- FePd2Au (space group P4/mmm): DFT (r2SCAN) largest atomic moment 3.43 μB, magnetisation 0.75 T, size of the spin polarisation at Fermi level 40 %, lead of parallel spins over the best other order 13 meV per magnetic atom
- Al$_2$SrSe$_4$ (space group Ama2, #40): r²SCAN+rVV10 volume 26.6 Å³/atom
- MoW$_2$S (space group P4/nmm, #129): r²SCAN+rVV10 density 12.70 g/cm³, energy above competing phases 218 meV/atom, cohesive energy 6.62 eV/atom, states at Fermi level 0.50 per eV per atom
- NiMn2GeO6 (space group R3): r²SCAN+rVV10 largest atomic moment 3.97 μB, lead of parallel spins over the best other order -77 meV per magnetic atom
- Ta3IrB4 (space group Pmmm), no spin: DFT (PBE) volume 11.0 Å³/atom
- MoKP$_2$Se$_7$ (space group C2, #5): DFT (r2SCAN) formation energy -0.43 eV/atom
- PtMnO$_3$ (space group R3c, #161): DFT (r2SCAN) formation energy -1.13 eV/atom
- AlCdBa (space group Pnma, #62): r²SCAN+rVV10 formation energy -0.29 eV/atom
- WEuO$_4$Cl (space group P-1, #2): DFT (r2SCAN) volume 18.4 Å³/atom
- BaLi$_2$Cl$_4$ (space group I-42m, #121): r²SCAN+rVV10 net magnetic moment 0.00 μB/atom
- InMo3Te3 (space group P63/m): DFT (r2SCAN) formation energy -0.30 eV/atom
- Fe$_5$Cr$_4$Ge$_2$ (space group R-3m, #166): DFT (PBEsol) largest atomic moment 1.39 μB, magnetisation 0.34 T, size of the spin polarisation at Fermi level 32 %, lead of parallel spins over the best other order 18 meV per magnetic atom
- Cs3CuCoO4 (space group Immm): DFT (r2SCAN) formation energy -1.30 eV/atom
- ScEuO$_3$ (space group R-3, #148): DFT (r2SCAN) largest atomic moment 5.94 μB, magnetisation 1.04 T, lead of parallel spins over the best other order 6 meV per magnetic atom
- CsBaTa2S6 (space group C2): DFT (r2SCAN) density 5.36 g/cm³, energy above competing phases 11 meV/atom, cohesive energy 5.21 eV/atom
- SbCl$_5$ (antimony(V) chloride) (space group P6$_3$/mmc, #194): optB86b-vdW lattice energy 83.2 kJ/mol
- TaUBiO$_6$ (space group Pc, #7): DFT (r2SCAN) (remark: the magnetic order is undecided) largest atomic moment 1.65 μB, magnetisation 0.19 T, lead of parallel spins over the best other order 0.0 meV per magnetic atom
- RhTe6I3 (space group R-3c): r²SCAN+D4 volume 34.9 Å³/atom
- PbCdBa (space group P6$_3$/mmc, #194): DFT (r2SCAN) shear modulus 23 GPa, Young's modulus 54 GPa
- Mg$_5$TbLi (space group I-4m2, #119): DFT (r2SCAN) density 2.90 g/cm³, states at Fermi level 0.433 per eV per atom
- wurtzite HgTe (space group P63mc): r²SCAN+rVV10 computed band gap 0.00 eV; vs experimental value: HgTe (F-43m): band gap = 0 eV (a semimetal, at an unstated temperature)
- NiBa$_2$AsO$_6$ (space group R-3m, #166): r²SCAN+U net magnetic moment 0.00 μB/atom
- NbNaSe$_2$ (space group P6$_3$/mmc, #194): r²SCAN+rVV10 formation energy -1.21 eV/atom
- MnLiH$_3$ (space group R3c, #161): hybrid DFT (HSE06) computed band gap 3.18 eV